GaRhFeZr (F$\bar{4}$3m), under biaxial strain of +1.5% in the (001) plane, other dimensions fixed
functional: HSEsol
energy relative to the unstrained cell: 9.290 meV/atom
mean in-plane stress, positive in tension: 6.782 GPa

Pt$_{3}$NiTa$_{6}$ (Amm2)
functional: optB88-vdW
calculated band gap: 0.00 eV

Co8SnGe (C2/m)
functional: PBEsol+SOC
density of states within about 0.2 eV of the Fermi level: 1.038 states/eV per atom
largest spin moment on one atom: 1.396 μB
largest orbital moment on one atom, in size: 0.070 μB

NaK2Br3 (I4/mmm)
functional: LDA
lowest optical phonon at the zone centre (negative if imaginary): 35.96 cm⁻¹

C54 titanium digermanide, ε$_{biax}$ = -0.5% in the (001) plane
functional: HSE06
remark: without LO-TO splitting
top optical phonon: 324 cm⁻¹

PtCuO$_{3}$ (R$\bar{3}$)
functional: TASK
density of states within about 0.2 eV of the Fermi level: 0.791 states/eV per atom

orthorhombic InS (Pnnm)
functional: GGA-PBEsol
calculated smallest direct gap: 1.462 eV
experimental value: smallest direct gap = 2.45 eV (single crystal, 290 K, electroreflectance)

Sn$_{2}$V$_{2}$Y (I4/mmm), same cell size and shape as YV$_{2}$Ge$_{2}$
functional: r²SCAN
mean distance to the nearest neighbour: 2.620 Å
mean distance from the Sn site to its 5 nearest neighbours: 2.524 Å

Heusler FeCo2Ge (Fm-3m), +1.6% uniaxial strain along [111]
functional: LDA
net moment: 1.31 μB per atom
experimental value: unstrained FeCo2Ge (Fm-3m): net moment = 1.44 μB/atom

VNb$_{2}$CN$_{2}$ (Cm)
functional: HSE06
density of states within about 0.2 eV of the Fermi level: 0.409 states/eV per atom

OsLiCsO$_{4}$ (I$\bar{4}$)
functional: DD-RSH-CAM
calculated band gap: 4.69 eV

Na$_{2}$RbBN$_{2}$ (I4/mmm)
functional: GGA-PBEsol
lowest optical phonon at the zone centre (negative if imaginary): 77.42 cm⁻¹
mean electronic relative permittivity: 3.378
long-wavelength refractive index (mean over directions): 1.838
birefringence (extraordinary less ordinary index): 0.135

D019 GaFe$_{3}$, +1.6% [0001] uniaxial strain
functional: HISS
net moment: 2.22 μB per atom

Nb$_{2}$Ta$_{2}$AsN$_{3}$ (Pmm2), ε$_{biax}$ = -1.6% in the (001) plane
functional: r²SCAN
remark: without LO-TO splitting
top optical phonon: 552 cm⁻¹

Zn$_{3}$Hg$_{2}$S$_{5}$ (R3m)
functional: r²SCAN
energy of formation: -0.65 eV per atom

Ga$_{2}$B$_{2}$As$_{3}$Sb (Cm)
functional: GGA-PBEsol
energy of formation: 0.07 eV per atom